Simulation summary

Compound; Space group; System; Theory; Remark; Result; experiment
MgTiO3; P4mm; at 5 GPa; LDA; -; theoretical smallest direct gap 3.032 eV; MgTiO3 (geikielite, R-3) at ambient pressure: band gap = 3.7 eV
C5Si4Zr; No. 160; -; r²SCAN; -; formation energy -0.2 eV/atom; -
calcium metastannate; No. 160; -; LDA; -; "lattice constant a 5.622 Å; lattice constant c 7.065 Å; density 5.327 g/cm³; mean distance to the nearest neighbour 2.064 Å; shortest distance from O to its first shell of neighbours 1.985 Å; longest distance from O to its first shell of neighbours 2.041 Å"; CaSnO3 (perovskite type, Pnma): density = 5.572 g/cm³ (X-ray cell volume)
AgCrS2; R3m; -; GGA-PBE; -; largest spin moment on one atom 2.672 μB; ordered moment = 2.66 μB (for Cr, at 1.5 K, by neutron diffraction, on a powder)
γ-InSe; R3m; -3% uniaxial strain along [0001], other dimensions held; SevenNet-0+D3(BJ) (machine-learned potential); -; lowest optical phonon at the zone centre (negative if imaginary) 21.67 cm⁻¹; -
As2CdCoSi2; No. 160; -; SevenNet-l3i5 (machine-learned potential); -; "elastic constant C11 136.5 GPa; elastic constant C12 102.8 GPa; elastic constant C13 58.42 GPa; elastic constant C33 85.47 GPa; elastic constant C44 -1.00 GPa"; -
NaLiI6O16; P-4; at 10 GPa; GGA-PBE; -; volume 13 Å³/atom; -
In2N2S2Zr; No. 187; at 4 GPa; HSE06; -; theoretical smallest direct gap 0.192 eV; -
HfZr2O6; C2; +1.2% uniaxial strain along [100]; GGA-PBE; -; mean electron effective mass 0.64 m_e; -
GeO6Si2; No. 21; -2% biaxial strain in the (100) plane; GGA-PBEsol; doubtful; hole mass (harmonic mean over directions) 2.718 m_e; -
monoclinic gadolinium sesquioxide; No. 12; -3.6% biaxial strain in the (001) plane; GGA-PBEsol; -; "largest spin moment on one atom 6.779 μB; energy relative to the unstrained cell 34.72 meV/atom; mean in-plane stress, positive in tension -11.05 GPa"; -
tungsten dinitride; No. 187; -; GGA-PBEsol; without LO-TO splitting; highest zone-center phonon frequency 1092 cm-1; -
Al2As3Cr6GaMg; No. 187; +0.5% biaxial strain in the (0001) plane; GGA-PBE; -; "density of states within about 0.4 eV of the Fermi level 0.731 states/eV per atom; energy relative to the unstrained cell 0.745 meV/atom; mean in-plane stress, positive in tension 1.752 GPa"; -
CGePb2; No. 156; -; rev-vdW-DF2; -; density of states within about 0.4 eV of the Fermi level 0.384 states/eV per atom; -
Br2O5Ru2Sr3; No. 139; -; GGA-PBEsol; -; volume 17 Å³/atom; -
SnTiN2; Ima2; -; GGA-PBE; -; hole mass (harmonic mean over directions) 0.418 m_e; -
osmium monosilicide; No. 221; +1.5% shear strain between [110] and [001]; optB88-vdW; without LO-TO splitting; highest zone-center phonon frequency 245 cm-1; -
wurtzite SnC; P63mc; +1.5% biaxial strain in the (0001) plane, other dimensions held; GLLB-SC; -; theoretical smallest direct gap 0.997 eV; -
ordered Sc0.5Al0.5N; No. 123; -; GW (G0W0 from PBE); -; theoretical smallest direct gap 1.625 eV; -
Pd4B3 (palladium boride); No. 15; -; GGA-PBEsol; -; volume 11 Å³/atom; -
BN; F-43m; +2.4% uniaxial strain along [110]; GW (G0W0 from PBE); -; theoretical smallest direct gap 10.45 eV; BN (hexagonal (h-BN), P63/mmc): smallest direct gap = 6.45 eV (film, doped, 300 K, photocurrent excitation spectroscopy)
Sr3Hf2TiO9; P4/mmm; -; SCAN; -; mean electron effective mass 0.73 m_e; -
ordered Sn0.5Si0.5O2; No. 5; at 4.5 GPa; GGA-PBE; -; mean electron effective mass 0.56 m_e; -
NiBi2VO6 (nickel bismuth vanadium oxide); No. 146; -; PBE+U; -; volume 13 Å³/atom; -
ordered AlP0.25Sb0.75; No. 25; -; PET-OMat-S (machine-learned potential); -; volume 28 Å³/atom; -
VWSi4 (vanadium tungsten silicide); No. 65; +1% uniaxial strain along [100]; rSCAN; -; density of states within about 0.2 eV of the Fermi level 0.312 states/eV per atom; -
GaAlBN3; Cm; -; r²SCAN; doubtful: it includes the strain energy of another functional's geometry; formation energy -0.7 eV/atom; -
TaWMoP3 (tantalum tungsten molybdenum phosphide); No. 8; -; PET-OMAD-S (machine-learned potential); -; volume 15 Å³/atom; -
ordered PdIn0.5Al1.5; No. 42; +1% biaxial strain in the (100) plane; GGA-PBEsol; -; "density of states within about 0.2 eV of the Fermi level 0.404 states/eV per atom; mean in-plane stress, positive in tension 1.688 GPa"; -
Hf2V2N3 (hafnium vanadium nitride); No. 160; -; TPSS; doubtful: it includes the strain energy of another functional's geometry; formation energy -1.2 eV/atom; -
Ta2RuN3 (tantalum ruthenium nitride); No. 174; on the lattice of Ta2NbN3; revPBE; -; density of states within about 0.2 eV of the Fermi level 0.721 states/eV per atom; -
In5AlAs6 (indium aluminum arsenide); No. 8; +1.5% uniaxial strain along [100]; r²SCAN; -; theoretical smallest direct gap 0.324 eV; -